{"formula": "NaCl-type SnSe", "case": "(110) facet, 12.6 Å thin film", "xc": "revTPSS", "conduction band minimum below the vacuum level [eV]": 4.0, "observed": "SnSe (orthorhombic (GeS-type, Pnma)): electron affinity 4.03 eV ((100) face, photoemission plus optical absorption)"}